First-principles data

compound & space group & experimental value & method & remark & formation energy from the elements [eV atom⁻¹] \\
\hline
Sr2HfSnO6 & I4/m & - & revPBE & doubtful: it includes the strain energy of another functional's geometry & -2.6 \\
Sn$_2$SeTe$_3$ & Pm, monoclinic & - & PW91 & - & -0.2 \\
Sb$_2$P$_2$Se$_3$Te$_3$ & Pm, monoclinic & - & LDA & - & 0.0 \\
YCuS2O8 & Amm2 & - & MACE-MPA-0 (machine-learned potential) & doubtful: it relaxed to a cell whose proportions differ from the given one's by over 8% & -1.9 \\
Sn2Ge3Si3 & Cm & - & PBE & - & 0.1 \\
Lu$_2$Mn$_2$Ge$_3$Si & Immm, orthorhombic & - & PBE & - & -0.4 \\
Ti$_4$MoAl$_3$ & Cm, monoclinic & - & PET-OMAD-S (machine-learned potential) & - & -0.2 \\
PdCo$_5$ & P$\bar{6}$m2, hexagonal & - & LAK & doubtful: it includes the strain energy of another functional's geometry & 0.1 \\
CdSnGe$_2$O$_7$ & C2, monoclinic & - & LDA & - & -1.8 \\
PdNiSi2 & Pm & - & PBE & - & -0.5 \\
WVCN & P2/m, monoclinic & - & PBE & doubtful: it includes the strain energy of another functional's geometry & -0.4 \\
MnCo3 & C2/m & - & PET-OMat-S (machine-learned potential) & - & 0.1 \\
Cu2ZrWO6 & R-3 & - & PBE & doubtful: it includes the strain energy of another functional's geometry & -1.9 \\
Al$_3$GaSb$_2$As$_2$ & Fmm2, orthorhombic & - & PBE & - & -0.3 \\
Rh2FeSn & Fm-3m & - & PBEsol & - & -0.2 \\
InBN2 & P3m1 & - & vdW-DF & - & 0.0 \\
PbAl$_2$HfO$_6$ & R32, rhombohedral & - & PBEsol & - & -2.6 \\
VSnS$_4$ & P2/m, monoclinic & - & PBE & doubtful: it includes the strain energy of another functional's geometry & -0.5 \\
Pb$_3$Si$_5$ & Amm2, orthorhombic & - & PBEsol & - & 0.4 \\
monoclinic RuPtCu2Al8 & No. 5 & - & PET-OMat-S (machine-learned potential) & doubtful: it relaxed to a cell whose proportions differ from the given one's by over 8% & -0.4 \\
Hg$_3$SeTe$_2$ & P3m1, trigonal & - & PBEsol+D3 & doubtful: it includes the strain energy of another functional's geometry & -0.1 \\
MoTi$_2$Al & Fm$\bar{3}$m, cubic & - & LDA & - & -0.3 \\
B$_8$N$_7$P & Pm, monoclinic & - & PET-MAD-S 1.6 (machine-learned potential) & - & -1.0 \\
pyrargyrite silver orthothioantimonite & - & formation enthalpy = -141 kJ/mol (at 298 K, by electromotive force measurements) & r2SCAN+D4 & doubtful: it includes the strain energy of another functional's geometry & -0.2 \\
Au$_2$InSb & P2$_1$/m, monoclinic & - & PBEsol & doubtful: it includes the strain energy of another functional's geometry & 0.0 \\
AuSi$_4$ & Ccce, orthorhombic & - & PBE & doubtful: it includes the strain energy of another functional's geometry & 0.3 \\
SrTaSbO$_6$ & F$\bar{4}$3m, cubic & - & PBEsol & - & -2.4 \\
GeSnO3 & Amm2 & - & SevenNet-l3i5 (machine-learned potential) & - & -1.2 \\
Zn$_4$SSe$_2$Te & Pmm2, orthorhombic & - & PBEsol & - & -0.6 \\
BaCaZr$_2$O$_6$ & P4/mmm, tetragonal & - & PBE & doubtful: it includes the strain energy of another functional's geometry & -3.3 \\
MgAgAuSn & F-43m & - & PBE & doubtful: it includes the strain energy of another functional's geometry & -0.1 \\
Ba$_2$PbAs$_2$ & Cmc2$_1$, orthorhombic & - & PBEsol & - & -0.9 \\